compound  symmetry  case  expt.  theory  remark  result
orthorhombic diniobium pentoxide  Pbam  -  Nb2O5 (orthorhombic T-phase, Pbam): band gap = 3.42 eV (powder, UV-vis spectroscopy)  r2SCAN  -  theoretical E$_g$ (direct) 2.931 eV
CrGe2S3  Immm  +2.4% uniaxial strain along [001], other dimensions held  -  LDA  -  net magnetic moment μ 0.67 μB per atom
trigonal PtHgIn  P3m1  -  -  r2SCAN  -  lattice parameter a 4.570 Å; cell length c 11.06 Å; mass density 12.72 g/cm^3; ⟨d$_{NN}$⟩ 2.747 Å; shortest center-to-vertex distance in the Hg coordination polyhedron 2.764 Å; longest center-to-vertex distance in the Hg coordination polyhedron 3.243 Å
PtNi3Ga4  R3  +1.5% biaxial strain in the (0001) plane, other dimensions held  -  PET-MAD-S 1.6 (machine-learned potential)  -  total energy per atom referenced to zero strain 5.778 meV atom⁻¹; average in-plane stress (tensile positive) 4.565 GPa
Ge4SSeTe2  C2/m  at 3 GPa  -  LDA  -  volume 21.5 Å³ per atom
SnGeO$_4$  -  2D sheet, uniaxially strained by -1.6% along a shortest lattice vector  -  PBEsol  -  in-plane strain perpendicular to the loading direction 0.446 %
monoclinic Ge$_2$BiSbS$_5$  Cm  -1.5% [001] uniaxial strain  -  PET-OMat-S (machine-learned potential)  -  volume 25.3 Å³ per atom
TaNbN2  Imm2  Imm2 order with 75% unlike pairs  -  LAK  -  density of states within about 0.4 eV of the Fermi energy 0.049 states/eV per atom
orthorhombic Er$_2$Mn$_3$Ge$_5$  Ibam  -  -  PBE  -  volume 16.7 Å³ per atom
NiAs-type chromium(II) telluride  -  under biaxial strain of +2.4% in the (11$\bar{2}$0) plane, other dimensions fixed  unstrained CrTe (NiAs type, P63/mmc): ordered moment = 2.45 μB (for Cr)  LDA  -  density of states within about 0.2 eV of the Fermi energy 0.596 states/eV per atom; spin polarisation near the Fermi level 36.43 %; maximum local spin moment 3.906 μB; total energy per atom referenced to zero strain 7.841 meV atom⁻¹; average in-plane stress (tensile positive) 2.638 GPa
cubic Pd$_2$SbHg  Fm$\bar{3}$m  -  -  LDA  without LO-TO splitting  highest phonon wavenumber at q = 0 (without LO–TO splitting) 123 cm⁻¹
TaCo  Pm-3m  -  -  PBEsol  not the ground state  net magnetic moment μ 0.84 μB per atom